Computed values

crystal	space group	functional	result	measured
Cs2Hg6S7	P42nm, no. 102	GGA-PBE	a-axis length 14.341 Å; lattice parameter c 4.258 Å	a = 13.958, c = 4.159 Å (tetragonal)
ferroelectric LiTaO3	R3c, no. 161	RPBE	a-axis length 5.248 Å; lattice parameter c 14.044 Å	a = 5.154, c = 13.784 Å (rhombohedral R3c)
monoclinic ZnAs2	-	AM05	a-axis length 9.225 Å; lattice constant b 7.681 Å; lattice parameter c 8.021 Å; lattice parameter β 102.57 °	a = 9.287, b = 7.691, c = 8.01 Å (X-ray diffraction, on the paper's own axes)
hexagonal La2O2S	-	PBE+D3	a-axis length 4.034 Å; lattice parameter c 6.908 Å	a = 4.04, c = 6.89 Å (Ce2O2S type)
Sr2AlNbO6	Fm-3m	r2SCAN+D4	a-axis length 7.772 Å	a = 7.786 Å (experimental cell edge)
Na2Ti2As2O	I4/mmm, no. 139	revPBE+D3	a-axis length 4.014 Å; lattice parameter c 14.783 Å	a = 4.081, c = 15.331 Å (anti-K2NiF4 type, 310 K, powder neutron diffraction)
gupeiite (Fe3Si)	-	r2SCANh	a-axis length 5.650 Å	a = 5.64 Å
η-AuSn4	Ccce, no. 68	GGA-PBEsol	a-axis length 6.525 Å; lattice constant b 11.712 Å; lattice parameter c 6.509 Å	a = 6.516 Å (298 K, Bond X-ray diffractometry, on the paper's own axes)